Computed values

Formula & Symmetry & Case & Functional & Result & expt. \\
\hline
ordered Sn$_{0.125}$Si$_{0.375}$Ge$_{0.5}$ & Amm2, No. 38 & (010)-plane biaxial strain: +1.2% & GFN1-xTB (tight binding) & theoretical bandgap energy 0.00 eV & - \\
ScCoH$_2$ & Pmmm, No. 47 & - & PET-OMat-S (machine-learned potential) & ΔE$_f$ -0.22 eV per atom & - \\
CdNiO$_2$ & R$\bar{3}$m, No. 166 & - & MACE-MPA-0 (machine-learned potential) & lowest zone-center optical phonon frequency (negative if imaginary) 132.8 1/cm & - \\
CsAlCrO$_4$ & Imm2, No. 44 & - & PBE+U & largest local spin magnetic moment μ$_{spin}$ 1.900 μ_B & - \\
Ta$_2$NbTiN$_4$ & P3m1, No. 156 & (0001)-plane biaxial strain: +1% & WC & average DOS within approximately ±0.4 eV of the Fermi level 0.316 states/eV per atom & - \\
RhBi2 & P21/c & +1.5% biaxial strain in the (001) plane & DFT-LDA & average DOS within approximately ±0.4 eV of the Fermi level 0.392 states/eV per atom & - \\
Sr$_3$Sb$_4$ & Fdd2, No. 43 & - & GGA-PBEsol & V/N 33.6 Å^3/atom & - \\
Na$_{11}$Ag$_3$Fe$_2$O$_9$ & P3, No. 143 & - & PBE+U & ΔE$_f$ -1.30 eV per atom & - \\
CSi$_3$ & P$\bar{3}$m1, No. 164 & - & GGA-PBEsol & volumetric mass density 2.748 g/cc; mean nearest-neighbour distance 2.020 Å; cell parameter a 3.374 Å; cell parameter along the c axis 11.80 Å; mean C-site bond distance (CN = 4) 1.992 Å & - \\
Sr$_2$CaO$_3$ & P$\bar{3}$m1, No. 164 & (0001)-plane biaxial strain: -2.4% & GW (G0W0@PBE) & theoretical bandgap energy 5.13 eV & - \\
PbGe$_2$SiO$_8$ & P2, No. 3 & at the lattice parameters of SnGe$_2$SiO$_8$ & GGA-PBE & mean nearest-neighbour distance 1.832 Å; mean Pb-site bond distance (CN = 6) 2.133 Å & - \\
CsNaPb2Br6 & P4/mmm & at 2 GPa & HSEsol & theoretical min. direct gap 1.939 eV & - \\
rock-salt KCl & Fm-3m & - & optB88-vdW & V/N 30.9 Å^3/atom & volume 31.15 Å³/atom (diffraction) \\
VZr$_2$N$_3$ & I4/mmm, No. 139 & - & GGA-PBE & V/N 11.3 Å^3/atom & - \\
Cr$_2$F$_5$ & C2/c, No. 15 & opposite spins on successive (001) layers & HSE03 & theoretical min. direct gap 2.486 eV; largest local spin magnetic moment μ$_{spin}$ 3.750 μ_B & Cr2F5 (C2/c): ordered moment 2.66 μB (for Cr, 2 K, neutron powder diffraction) \\
SnSi$_2$O$_6$ & C2, No. 5 & - & rigid-ion Morse (force field) & V/N 14.8 Å^3/atom & - \\